Calculated properties

ZrSiS (space group I4/mmm) by isotropic Eliashberg theory in PBEsol → isotropic Eliashberg T_c 0.0 K
Sr2Rh2Ir3B4 (space group F222) by isotropic Eliashberg theory in r2SCAN → isotropic Eliashberg T_c 9.6 K
AlBGa (space group P-3m1) by isotropic Eliashberg theory in PBEsol → isotropic Eliashberg T_c 3.9 K
cubic Laves phase Au2Bi by isotropic Eliashberg theory in PBEsol → isotropic Eliashberg T_c 0.4 K [expt.: superconducting temperature = 1.8 K]
HfLuReW3 (space group R3m) by isotropic Eliashberg theory in PBEsol → isotropic Eliashberg T_c 0.0 K
BeIr2SiY (space group I4mm) by isotropic Eliashberg theory in PBEsol → isotropic Eliashberg T_c 0.0 K
Al4Ca4H3Si4 (space group P3m1) by isotropic Eliashberg theory in PBEsol → isotropic Eliashberg T_c 0.7 K
ZrWRe (space group Imma) by isotropic Eliashberg theory in PBEsol → isotropic Eliashberg T_c 0.8 K
BaSrBiSb2 (space group Imm2) by isotropic Eliashberg theory in PBEsol → isotropic Eliashberg T_c 5.1 K
Ba2CuSi (space group P63/mmc) by isotropic Eliashberg theory in PBEsol → isotropic Eliashberg T_c 1.4 K
CaPdAlSi (space group Cmcm) by isotropic Eliashberg theory in PBEsol → isotropic Eliashberg T_c 0.7 K
KPb2 (space group Fd-3m) by isotropic Eliashberg theory in PBEsol → isotropic Eliashberg T_c 1.9 K
HgPt (space group P4/mmm) by isotropic Eliashberg theory in PBEsol → isotropic Eliashberg T_c 0.0 K
ScZr2Sn (space group P4/mmm) by isotropic Eliashberg theory in PBEsol → isotropic Eliashberg T_c 6.5 K
CaGa2Pt (space group Cmcm) by isotropic Eliashberg theory in PBEsol → isotropic Eliashberg T_c 0.5 K
B4ScY (space group Pmmm) by isotropic Eliashberg theory in PBEsol → isotropic Eliashberg T_c 0.3 K
YNb4TcRu4 (space group P4/m) by isotropic Eliashberg theory in r2SCAN → isotropic Eliashberg T_c 5.4 K
AsHf (space group Fm-3m) by isotropic Eliashberg theory in PBEsol → isotropic Eliashberg T_c 5.1 K
Hg2In2Sr (space group I4/mmm) by isotropic Eliashberg theory in r2SCAN → isotropic Eliashberg T_c 1.0 K
Bi2In3 (space group P-3m1) by isotropic Eliashberg theory in PBEsol → isotropic Eliashberg T_c 1.9 K
BiMg3Pd2 (space group P4/mmm) by isotropic Eliashberg theory in PBEsol → isotropic Eliashberg T_c 0.4 K
BaPtSb (space group P6_3/mmc) by isotropic Eliashberg theory in PBEsol → isotropic Eliashberg T_c 3.6 K [expt.: BaPtSb (P-6m2): superconducting temperature = 1.64 K (by heat capacity, on single crystals)]
AsSeSn2 (space group P4/mmm) by isotropic Eliashberg theory in PBEsol → isotropic Eliashberg T_c 8.3 K
Pd5AlI2 (space group I4/mmm) by isotropic Eliashberg theory in PBEsol → isotropic Eliashberg T_c 0.0 K